First-principles data

AlI2Pd4Ru in I4/mmm, No. 139, two-dimensional crystal, 1 monolayer by PBE+D3(BJ) -> formation energy per atom -0.30 eV atom⁻¹
ScIn2GaO6 in R3 by WC -> formation energy per atom -2.18 eV atom⁻¹
AuCa4InN2 in Amm2, No. 38 by DFT (PBEsol) -> formation energy per atom -0.78 eV atom⁻¹
Ga2In2SSe3 in P3m1, No. 156 by PBE+D3 (remark: doubtful: it includes the strain energy of another functional's geometry) -> formation energy per atom -0.58 eV atom⁻¹
AsFe4Li4P2Sb in I4mm, No. 107 by DFT (PBE) (remark: doubtful: it includes the strain energy of another functional's geometry) -> formation energy per atom -0.40 eV atom⁻¹
BaO6SnSrTi in F-43m, No. 216 by DFT (PBE) (remark: doubtful: it includes the strain energy of another functional's geometry) -> formation energy per atom -2.56 eV atom⁻¹
monoclinic Ga2O3 by DFT (LDA) (remark: doubtful: it includes the strain energy of another functional's geometry) -> formation energy per atom -2.19 eV atom⁻¹ [measured: formation enthalpy -1089 kJ/mol (298.15 K)]
TaTe2 in P63/mmc, sheet, 1 layer by DFT (PBE) (remark: doubtful: it includes the strain energy of another functional's geometry) -> formation energy per atom -0.30 eV atom⁻¹
GeO6Si2 in C2, No. 5 by PW91 (remark: doubtful: it includes the strain energy of another functional's geometry) -> formation energy per atom -2.29 eV atom⁻¹
hexagonal Cl3La by DFT (PBEsol) (remark: doubtful: it includes the strain energy of another functional's geometry) -> formation energy per atom -2.49 eV atom⁻¹ [measured: formation enthalpy -1071.1 kJ/mol (298.15 K)]
KO3Ta in C2/m, No. 12 by DFT (LDA) (remark: doubtful: it includes the strain energy of another functional's geometry) -> formation energy per atom -3.04 eV atom⁻¹ [measured: KO3Ta (perovskite, Pm-3m): formation enthalpy -1408 kJ/mol (powder, calorimetry)]
A15 GaNb3 by r²SCAN+rVV10 (remark: doubtful: it includes the strain energy of another functional's geometry) -> formation energy per atom -0.24 eV atom⁻¹
AlGaN3Sc in C2/c, No. 15 by DFT (PBE) -> formation energy per atom -0.95 eV atom⁻¹
Cs4HfZrI7Br5 in P1 by PET-OMat-S+D3(BJ) (machine-learned potential) -> formation energy per atom -1.74 eV atom⁻¹
CrMnNb2P2 in Pmn2_1, No. 31 by DFT (PBEsol) -> formation energy per atom -0.88 eV atom⁻¹
AsIn4P2Sb in P-42m, No. 111 by DFT (LDA) (remark: doubtful: it includes the strain energy of another functional's geometry) -> formation energy per atom -0.13 eV atom⁻¹